Simulation summary

When C11H12ClO4P [P-1] is calculated with r²SCAN+rVV10, the elastic constant (C45) is 1.2 GPa, the elastic constant (C46) is -0.7 GPa and the elastic constant (C56) is -0.8 GPa.
We ran r²SCAN+rVV10 on Ga₂BaTe₄ [I422, no. 97] and found that its theoretical band gap is 0.76 eV.
We ran r²SCAN+rVV10 on Mg₅CuCl₁₂ [C2/m, no. 12] and found that its electron mass within layers is 15 m_e, its electron density of states mass is 14 m_e, its effective density of conduction states at 300 K is 1.3e+21 per cm³, its distance to the next conduction band of its spin is 4.50 eV, its distance to the conduction bottom of the other spin is 4.53 eV and its hole mass is 25 m_e.
When titanium dioxide(B) is calculated with r²SCAN + SOC, the valence spin splitting is 0.00 meV, the valence spin splitting coefficient α is 0.00 eV Å, the conduction spin splitting is 0.00 meV and the conduction spin splitting coefficient α is 0.00 eV Å.
When ZnAuCuMn [F4̄3m, no. 216] is calculated with r²SCAN, the magnetisation is 0.82 T and the spin polarisation at Fermi level is -23 %.
When MgPbTl₂Br₆ [P2₁/c, no. 14] is calculated with r²SCAN+rVV10, the energy above hull is 36 meV/atom, the cohesive energy is 3.04 eV/atom, the density is 5.87 g/cm³ and the formation energy with spin-orbit coupling is -1.127 eV/atom.
When AlZn₅ [Amm2, no. 38] is calculated with r²SCAN, the shear modulus is 17.6 GPa, the Young's modulus is 49.0 GPa, the Poisson ratio is 0.39, the density is 6.56 g/cm³, the hydrostatic bulk modulus is 62.9 GPa and the universal anisotropy index is 3.1.
We ran r²SCAN+rVV10 on KSrPS4 [Pnma] and found that its bulk modulus is 23 GPa.
We ran r²SCAN on IrNiCo [Imm2, no. 44] and found that its states at the Fermi level is 0.99 per eV per atom.
We ran r²SCAN+U on VSO₄F [P1̄, no. 2] and found that its bulk over shear modulus is 1.53, its longitudinal sound speed is 5.80 km/s, its transverse sound speed is 3.43 km/s, its mean sound speed is 3.80 km/s, its Debye temperature is 492 K and its minimum lattice thermal conductivity is 1.3 W/(m K).
When CoMg₂SrH₈ [P3̄m1, no. 164] is calculated with HSE, the sizes of the largest moments within atomic spheres (Co) is 0.73 μB.
We ran r²SCAN+rVV10 on CuLaCaTe₃ [Cmcm, no. 63] and found that its mean Bader basin volume (Ca) is 15.6 Å³, its mean Bader basin volume (La) is 22.7 Å³, its mean Bader basin volume (Cu) is 16.7 Å³ and its mean Bader basin volume (Te) is 42.1 Å³.
When Y3Ga5 [Cmcm] is calculated with r²SCAN, the absorption of a small sphere in water (400 to 700 nm) is 16 μm²/μm³ and the absorption of a small sphere in water (700 to 1350 nm) is 5.7 μm²/μm³.
As measured, InSe (R3m) has an electronic permittivity of 7 (layered, along c, reflectivity). We ran r²SCAN+rVV10 shifted to the HSE06 gap on γ-InSe [R3m] and found that its refractive index at long wavelengths is 2.75, its electronic permittivity is 7.58, its refractive index at 589 nm is 3.00, its birefringence at long wavelengths is 0.181, its birefringence at 589 nm is 0.102 and its onset of direct absorption at 1 per μm is 1.24 eV.
We ran r²SCAN on PbMnPa2O8 [Cmmm] and found that its electron mass (along c) is 1.8 m_e, its electron mass (along b) is 2.5 m_e and its electron mass (along a) is 2.6 m_e.
We ran HSE on Y6BiAs5 [C2/m] and found that its theoretical band gap is 0.00 eV.